Computed values

crystal, symmetry, case, experimental value, theory, remark, ionisation energy [eV]
cotunnite F2Sr, -, "(010) facet, 7.5 Å thick", "F2Sr (Fm-3m): ionisation energy 10.96 eV (printed as work function, Fermi energy plus half the gap)", HSE06@PBE, -, 9.06
CsCl-type CsI, -, "(110) facet, 19.1 Å thick", CsI (Pm-3m): ionisation energy 6.45 eV (photoelectric threshold), PBE, -, 4.93
HfPtS4, No. 10, "two-dimensional (2D) nanosheet, 3 layers thick", -, optB88-vdW, "doubtful: the cells may differ in a second way, such as a distortion that only some of them made, so their differences needn't come from the stated change", 6.31
B2NP, No. 160, "(11-20) facet, 7.3 Å thick", -, HSEsol, -, 5.54
4H-Se2Sn, -, "two-dimensional (2D) nanosheet, 3 layers thick", -, HSE06, doubtful, 6.38
As4S3Se3, No. 8, "two-dimensional (2D) nanosheet, 1-layer", -, LDA, -, 5.25
MgCd3S2Te2, R3m, "(11-20) surface, 4.3 Å film", -, PBE, -, 5.77
zinc-blende CdTe, F-43m, "(110) surface, 6.9 Å film", ionisation energy 5.8 eV ((110) face), HSE06@PBE, -, 5.65